Computed values

We ran r2SCAN on Mo$_3$Ti in No. 223 (remark: doubtful: it includes the strain energy of another functional's geometry) and found that its E$_f$ is 0.01 eV/atom.
We ran MS2 on cubic BaFeO$_3$ in No. 221 and found that its electronic density of states near the Fermi level (within about 0.2 eV) is 0.224 states/eV per atom, its spin polarization ratio near the Fermi energy is -18.83 % and its largest on-site spin moment is 3.013 Bohr magnetons.
When Co$_6$HfSiGe$_5$ in No. 183 is calculated with PET-OMat-S (machine-learned potential) (remark: without LO-TO splitting), the ω$_{max}$(Γ) is 401 1/cm.
We ran GW (G0W0@PBE) on In$_3$GaSe$_3$S in No. 156 (at 8 GPa) and found that its calculated direct band gap is 1.568 eV.
We ran MACE-MPA-0 (machine-learned potential) on NaO in No. 189 (-0.8% biaxial strain in the (11-20) plane) and found that its E$_{strained}$ − E$_{unstrained}$ is 0.574 meV per atom and its average in-plane stress (tensile positive) is -0.877 GPa.
We ran r²SCAN+D3(BJ) on Zr3Ag3Hg2 in Pmm2 (remark: doubtful: it includes the strain energy of another functional's geometry) and found that its E$_f$ is -0.01 eV/atom.
In the lab, Rb2MnF6 (Fm-3m) shows a = 8.4 Å (cubic, form listed for 70-100 C, X-ray powder diffraction) and a density of 3.73 g/cm³ (cubic, K2PtCl6 type, X-ray density). When Rb2MnF6 in Fm-3m is calculated with PBEsol, the a is 8.464 Å, the ρ is 3.723 g/cm3, the average nearest-neighbor distance ⟨d$_{NN}$⟩ is 2.085 Å, the shortest Mn–neighbor distance in the first coordination shell is 1.821 Å and the distance from manganese to the furthest atom in its first coordination sphere is 1.821 Å.
Experiment gives Zn (hcp, P63/mmc) a density of 7.14 g/cm³ (293 K). When face-centered cubic Zn is calculated with PBEsol, the ρ is 7.650 g/cm3, the average nearest-neighbor distance ⟨d$_{NN}$⟩ is 2.718 Å, the a is 3.843 Å and the average of the 12 shortest interatomic distances from the Zn site is 2.718 Å.
We ran PBEsol on B2 RuTa in No. 221 (remark: without LO-TO splitting) and found that its ω$_{max}$(Γ) is 145 1/cm.
When ZrHfN$_2$ in No. 123 is calculated with PBE, the electronic density of states near the Fermi level (within about 0.2 eV) is 0.303 states/eV per atom and the mean Fermi speed is 10.42 10⁵ m/s.
We ran PBE on a 2D slab of VSnSe$_3$S (+0.8% biaxial strain in its plane) and found that its calculated band gap E$_g$ is 0.00 eV.
We ran PBE+SOC on CdBe$_4$SSe$_4$ in No. 44 and found that its calculated band gap E$_g$ is 2.31 eV.
When In2Al3Sb2As3 in R3m is calculated with r2SCAN, the cell volume per atom is 27.6 Å³ per atom.
We ran MACE-MPA-0 (machine-learned potential) on Au$_2$ZnSnO$_4$ in No. 164 and found that its E$_f$ is -0.87 eV/atom.
We ran r²SCAN+D3(BJ)-ATM on NbRu$_2$IrO$_8$ in No. 44 (at 2.5 GPa) and found that its electronic density of states near the Fermi level (within about 0.4 eV) is 0.454 states/eV per atom.
When Si3CGe2 in P3m1 is calculated with LAK, the electronic density of states near the Fermi level (within about 0.2 eV) is 0.052 states/eV per atom.
When Ca$_2$MgOsO$_6$ in No. 225 is calculated with r2SCAN, the net magnetic moment μ is 0.20 μ_B/atom.
When Sr2HfNbO6 in I4/m (-1.5% biaxial strain in the (100) plane) is calculated with PBEsol, the cell volume per atom is 13.0 Å³ per atom.
We ran PBE on La2Au4AgPb in R-3m (-1% biaxial strain in the (10-10) plane) and found that its a is 5.177 Å, its c-axis lattice parameter is 24.98 Å, its ρ is 12.01 g/cm3, its average nearest-neighbor distance ⟨d$_{NN}$⟩ is 3.049 Å, its shortest Ag–neighbor distance in the first coordination shell is 2.987 Å and its distance from silver to the furthest atom in its first coordination sphere is 3.241 Å.
We ran MACE-MPA-0 (machine-learned potential) on Ba2NbPbO6 in P4/mmm and found that its cell volume per atom is 16.2 Å³ per atom.
Experimentally, CrS (P63/mmc) has a volume of 14.81 Å³/atom (diffraction). When CrS in P63/mmc is calculated with MACE-MPA-0 (machine-learned potential) (remark: not the ground state), the cell volume per atom is 14.3 Å³ per atom.
When α-CsSb is calculated with r2SCAN, the E$_f$ is -0.61 eV/atom.
When LaYAl2O6 in P4/mmm (-0.8% uniaxial strain along [001]) is calculated with PBEsol, the E$_{strained}$ − E$_{unstrained}$ is 0.734 meV per atom and the σ (uniaxial, tension positive) is -2.632 GPa.
When ScGaO$_3$ in No. 8 (-2.4% biaxial strain in the (010) plane) is calculated with rVV10 (remark: doubtful), the direction-averaged hole mass m$_h$ (harmonic mean) is 1.992 m_e.